At the PBE level, TiSiN (space group I41md) (-0.8% biaxial strain in the (001) plane) shows a mean atomic volume of 11.3 Å^3/atom. At the EAM (force field) level, Ni3Pt2Co3 (space group P-4m2, tetragonal) (+1.6% biaxial strain in (001), no Poisson relaxation) shows a strain energy of 7.480 meV/atom and an average in-plane stress (tensile positive) of 6.152 GPa. At the PBEsol level, VNdO3 (space group Pm-3m, cubic) shows a cell parameter a of 3.804 Å, a D_calc of 7.338 g/cm^3 and an average nearest-neighbour interatomic distance of 2.059 Å. Experiment gives VNdO3 (Pm-3m) a = 3.89 Å (diffraction). Experiment gives VNdO3 (perovskite, Pnma) a density of 6.868 g/cm³ (from unit-cell volume). At the PBEsol level, AlGaIn2O6 (space group Cm, monoclinic) shows a lowest optical phonon frequency at Γ (imaginary shown as negative) of 68.96 1/cm. At the r²SCAN level, half-Heusler ScAuSn (space group F-43m) (-1.5% uniaxial strain along [001]) (remark: without LO-TO splitting) shows a maximum zone-center phonon frequency (no LO-TO splitting) of 214 1/cm. At the PET-OMat-S (machine-learned potential) level, stannite ZnCu2GeTe4 (-1.5% [001] uniaxial strain) shows a lowest optical phonon frequency at Γ (imaginary shown as negative) of 49.97 1/cm. According to PBE, NbScO4 (space group Cmmm, orthorhombic) (uniaxial [010] strain of +3%, laterally clamped) has a strain energy of 8.120 meV/atom and a longitudinal stress in uniaxial tension (+) or compression (−) of 6.962 GPa. At the GFN1-xTB (tight binding) level, hexagonal-diamond Ge (space group P63/mmc, hexagonal) shows a mean atomic volume of 24.4 Å^3/atom. Measurements on Ge (Fd-3m) find a volume of 22.63 Å³/atom (298 K, diffraction). At the HSE06@PBE level, a nanosheet of PtSn2S2Se4 (+0.8% in-plane biaxial strain) shows a theoretical band-gap energy of 1.77 eV. At the PET-OMat-S (machine-learned potential) level, Sn3P2S3 (space group P-62m, hexagonal) shows a formation enthalpy of 0.25 eV atom⁻¹. According to r²SCAN, wurtzite GaN (space group P63mc) has a lowest optical phonon frequency at Γ (imaginary shown as negative) of 137.5 1/cm. According to PBE+D3(BJ), HfCl4 (space group P2/c, monoclinic) (+2% [100] uniaxial strain) has a cell parameter a of 6.433 Å, a cell length b of 7.345 Å, a lattice constant c of 6.189 Å, a D_calc of 3.868 g/cm^3, an average nearest-neighbour interatomic distance of 2.377 Å and a shortest Cl–X distance (X in the first shell) of 2.308 Å. Measurements on HfCl4 (P2/c) find a = 6.327, b = 7.377, c = 6.2 Å (diffraction, on the paper's own axes). Measurements on unstrained HfCl4 (P2/c) find a density of 3.9 g/cm³. According to LDA, NiPtTe2 (space group R3m, rhombohedral) (+0.75% biaxial strain parallel to (0001)) has an electronic density of states near the Fermi level (within about 0.2 eV) of 0.546 states/eV per atom, an avg. Fermi velocity vF of 6.492 10⁵ m/s, a strain energy of 1.151 meV/atom and an average in-plane stress (tensile positive) of 1.188 GPa. According to PET-OMat-S (machine-learned potential), Al2NP (space group P3m1, trigonal) (shear strain of +2.25% between the [0001] and [1-100] directions) has a strain energy of 1.172 meV/atom and a tangential stress of 1.025 GPa. According to r²SCAN, Au2Mn2OF6 (space group Fd-3m) has a magnetization M of 0.73 μB per atom. At the PBE+D3(BJ) level, Sn5O6 (space group P21/c, monoclinic) (-1% [001] uniaxial strain) shows a mean atomic volume of 17.4 Å^3/atom. At the PBEsol level, W3Ta2N5 (space group Cm, monoclinic) (+3% biaxial strain in (010), no Poisson relaxation) shows an electronic density of states near the Fermi level (within about 0.2 eV) of 0.450 states/eV per atom, a strain energy of 51.12 meV/atom and an average in-plane stress (tensile positive) of 24.79 GPa. According to PBE, TaYO4 (space group Cmmm, orthorhombic) has a hole effective mass mh* harmonically averaged over directions of 2.353 mₑ. At the PW91 level, a nanosheet of GaInTe2 shows a hole effective mass mh* harmonically averaged over directions of 2.468 mₑ. According to PBEsol, rutile-type ZrO2 (space group P42/mnm) (+3.6% biaxial strain in the (001) plane) has a mean atomic volume of 13.4 Å^3/atom. Experiment gives unstrained ZrO2 (P21/c) a volume of 11.72 Å³/atom (diffraction). According to PBEsol, LaH2Cl (space group P6/mmm, hexagonal) has an average electron effective mass of 0.71 mₑ. According to PET-MAD-S 1.6 (machine-learned potential), VSr2AlO6 (space group P4/mmm, tetragonal) has an arithmetic mean of the Voigt and Reuss shear moduli of 123.8 GPa, an E_VRH of 302.2 GPa, a C11 of 326.1 GPa, a C12 of 111.3 GPa, a C13 of 116.7 GPa and a C33 of 280.6 GPa. At the PBEsol level, Mg2YbSb2 (space group P-3m1, trigonal) (+1.5% biaxial strain parallel to (0001)) (remark: without LO-TO splitting) shows a maximum zone-center phonon frequency (no LO-TO splitting) of 231 1/cm. According to LDA, TiCdPAs (space group R3m, rhombohedral) (+2% biaxial strain parallel to (0001)) has a lowest optical phonon frequency at Γ (imaginary shown as negative) of 49.79 1/cm.